1. zirconium(IV) silicate (ZrSiO4) [#5]: MACE-MPA-0 (machine-learned potential) volume 20 Å³/atom; vs measured: ZrSiO4 (I41/amd): volume 10.99 Å³/atom (diffraction)
2. LaRhGe3 [I4mm]: r²SCAN lattice constant a 4.437 Å, lattice constant c 10.08 Å, density 7.697 g/cm³, mean distance to the nearest neighbour 2.590 Å, shortest distance from Ge to its first shell of neighbours 2.409 Å, longest distance from Ge to its first shell of neighbours 2.733 Å; vs measured: a = 4.42, c = 10.046 Å (300 K, neutron powder diffraction)
3. NaLiBa6N2 [P-6m2], +3% biaxial strain in the (0001) plane, other dimensions held: GGA-PBEsol density of states within about 0.2 eV of the Fermi level 0.769 states/eV per atom, energy relative to the unstrained cell 6.169 meV/atom, mean in-plane stress, positive in tension 0.801 GPa
4. Li2NbAsO6 [#146]: SevenNet-0 (machine-learned potential) formation energy -2.0 eV/atom
5. delta-MoN [P63mc]: GGA-PBEsol elastic constant C33 794.9 GPa, elastic constant C44 294.5 GPa, Poisson's ratio (Hill average) 0.237, longitudinal speed of sound in a polycrystal 8.544 km/s, transverse speed of sound in a polycrystal 5.014 km/s, elastic Debye temperature 772.8 K
6. Ca5Cl2Br8 [#85]: GGA-PBEsol lowest optical phonon at the zone centre (negative if imaginary) 36.75 cm⁻¹
7. wurtzite indium monophosphide, ε_biax = -1% in the (0001) plane: GGA-PBEsol volume 25 Å³/atom; vs measured: unstrained InP (F-43m): volume 25.03 Å³/atom (diffraction)
8. strontium titanium trioxide (SrTiO3) [#99]: GGA-PBE (remark: without LO-TO splitting) highest zone-center phonon frequency 544 cm-1; vs measured: SrTiO3 (cubic perovskite, Pm-3m): highest zone-centre phonon 544 cm⁻¹ (single crystal, 300 K, infrared ellipsometry)
9. NaTaSeS [P-6m2]: MS2 (remark: doubtful) hole mass (harmonic mean over directions) 0.490 m_e
10. Pt2GeSi [#31]: WC (remark: doubtful: it includes the strain energy of another functional's geometry) formation energy -0.6 eV/atom
11. CdCl2-type cobaltous chloride, +1.6% [11-20] uniaxial strain: rVV10 volume 21 Å³/atom; vs measured: unstrained CoCl2 (R-3m): volume 21.09 Å³/atom (diffraction)
12. TaS2, sheet: GGA-PBE work function 5.1 eV